DFT results

WAl [P3m1, No. 156] by DFT (r2SCAN) -> theoretical density 11.16 g/cm^3, average nearest-neighbor distance 2.763 Å, a-axis length 2.817 Å, length of lattice vector c 13.70 Å, Al-site bond length averaged over the 12 nearest neighbours 2.803 Å
NiFe [Pm-3m] by DFT-PBE -> theoretical density 8.206 g/cm^3, average nearest-neighbor distance 2.469 Å, a-axis length 2.851 Å, d_min(Ni–any atom) 2.469 Å; vs experiment: NiFe (tetrataenite, P4/mmm): density = 8.28 g/cm³
GaBe3 [P-6m2, No. 187] by DFT-PBEsol -> theoretical density 3.656 g/cm^3, average nearest-neighbor distance 2.296 Å, a-axis length 2.451 Å, length of lattice vector c 8.447 Å, Ga-site bond length averaged over the 12 nearest neighbours 2.654 Å
B2 nickel monoaluminide [Pm-3m, No. 221], -1% biaxial strain in the (110) plane by DFT-PBE -> theoretical density 5.955 g/cm^3, average nearest-neighbor distance 2.481 Å, minimum first-shell coordination distance d_min of Al 2.481 Å, longest Al–X distance (X = first-shell neighbor) 2.508 Å, ε_⊥ (normal to the (110) plane) 0.634 %; vs experiment: unstrained NiAl (Pm-3m): density = 5850 kg/m³
lanthanum gallate (LaGaO3) [I4/mcm, No. 140] by DFT-PBEsol -> theoretical density 7.318 g/cm^3, average nearest-neighbor distance 2.067 Å, a-axis length 5.451 Å, length of lattice vector c 7.837 Å, d_min(Ga–any atom) 1.959 Å; vs experiment: LaGaO3 (perovskite, Pnma): density = 7.208 g/cm³ (from unit-cell volume)
ZrGeSn2S4Se4 [P3m1, No. 156] by rev-vdW-DF2 -> theoretical density 4.934 g/cm^3, average nearest-neighbor distance 2.626 Å, a-axis length 3.703 Å, length of lattice vector c 23.96 Å, Ge-site bond length averaged over the 6 nearest neighbours 2.522 Å
GaBSb2 [R3m] by DFT-PBEsol -> theoretical density 5.869 g/cm^3, average nearest-neighbor distance 2.372 Å, a-axis length 3.990 Å, length of lattice vector c 19.95 Å, avg. 1NN shell distance (Sb site) 2.421 Å
Zr2BaSrO6 [P4/mmm, No. 123] by DFT (r2SCAN) -> theoretical density 5.731 g/cm^3, average nearest-neighbor distance 2.253 Å, a-axis length 4.178 Å, length of lattice vector c 8.356 Å, Ba-site bond length averaged over the 12 nearest neighbours 2.980 Å
vacancy-ordered double perovskite rubidium hexabromoplatinate [Fm-3m, No. 225] by DFT-PBE -> theoretical density 4.520 g/cm^3, average nearest-neighbor distance 2.794 Å, a-axis length 10.75 Å, Pt-site bond length averaged over the 6 nearest neighbours 2.505 Å; vs experiment: a = 10.41 Å (K2PtCl6 type, cubic, X-ray powder diffraction)
ScBiO3 [R32] by DFT-PBEsol -> theoretical density 7.247 g/cm^3, average nearest-neighbor distance 2.159 Å, a-axis length 5.704 Å, length of lattice vector c 14.73 Å, Bi-site bond length averaged over the 6 nearest neighbours 2.388 Å
In3BiSe2Te4 [Cm, No. 8] by PBE+D3(BJ) -> theoretical density 6.970 g/cm^3, average nearest-neighbor distance 2.911 Å, a-axis length 7.278 Å, unit-cell edge length b 4.201 Å, length of lattice vector c 19.20 Å, interaxial angle β in the conventional cell 97.34 deg
InScN2 [R-3m, No. 166] by DFT-PBEsol -> theoretical density 6.561 g/cm^3, average nearest-neighbor distance 2.264 Å, a-axis length 3.252 Å, length of lattice vector c 15.57 Å, In-site bond length averaged over the 6 nearest neighbours 2.321 Å
GaAuLi2 [F-43m, No. 216] by DFT-PBEsol -> theoretical density 7.927 g/cm^3, average nearest-neighbor distance 2.672 Å, a-axis length 6.172 Å, Au-site bond length averaged over the 8 nearest neighbours 2.672 Å; vs experiment: a = 6.188 Å (diffraction)
tin dioxide (SnO2) [P3121, No. 152] by DFT-PBEsol -> theoretical density 5.068 g/cm^3, average nearest-neighbor distance 1.956 Å, a-axis length 5.230 Å, length of lattice vector c 6.254 Å, Sn-site bond length averaged over the 4 nearest neighbours 1.961 Å; vs experiment: SnO2 (P42/mnm): density = 6.99 g/cm³
FeCo3Pt2 [P3m1] by DFT-PBEsol -> theoretical density 13.87 g/cm^3, average nearest-neighbor distance 2.502 Å, a-axis length 2.628 Å, length of lattice vector c 24.92 Å, Pt-site bond length averaged over the 12 nearest neighbours 2.695 Å
TaK2SbO6 [Fm-3m, No. 225] by DFT-PBE -> theoretical density 6.095 g/cm^3, average nearest-neighbor distance 2.173 Å, a-axis length 8.040 Å, K-site bond length averaged over the 3 nearest neighbours 2.842 Å